YbOs2Al10 (Cmcm): theory against experiment

Volume. Calculations give 16.12 Å³/atom with r2SCAN meta-GGA. In the lab it is 16.24 Å³/atom (293 K, diffraction).